Computed values

Formula; Symmetry; Case; Theory; Onset of strong absorption (10 per μm) [eV]; Reflectance at 589 nm [%]; Refractive index at 589 nm; Extinction coefficient at 589 nm; Refractive index at 193 nm; Extinction coefficient at 193 nm; measured
Bi3GaS3Te3; Pm; +2.4% biaxial strain in the (001) plane, other dimensions held; HSE; 2.178; 41.10; 4.542; 0.365; 0.896; 1.755; -
AgAl3In2Se8; P-4; -; r²SCAN; 2.920; 21.73; 2.738; 0.147; 2.338; 1.871; -
BS (boron monosulfide); Fmm2; on the lattice of BSe; HSEsol; 3.900; 17.25; 2.421; 0.000; 3.789; 1.180; -
ordered Mg0.75Zn0.25S0.75Te0.25; Pm; -; GGA-PBEsol; 3.353; 19.41; 2.575; 0.013; 2.052; 1.883; -
MgZnGa2Al2O8; Imm2; -1% biaxial strain in the (001) plane; GGA-PBEsol; 4.661; 10.29; 1.944; 0.000; 2.106; 0.351; -
CrRuP; Pnma; -; rSCAN; 0.965; 55.29; 4.810; 3.046; 1.909; 2.030; -
Ag3PO4; P-43n; -; r²SCAN; 4.158; 12.53; 2.094; 0.056; 2.009; 0.944; refractive index 1.975 (powder, at 589 nm, grain immersion in index oils)
NaLiRaSnS4; I-4; on the lattice of NaLiRaSnSe4; r²SCAN; 3.428; 14.87; 2.255; 0.000; 2.001; 1.355; -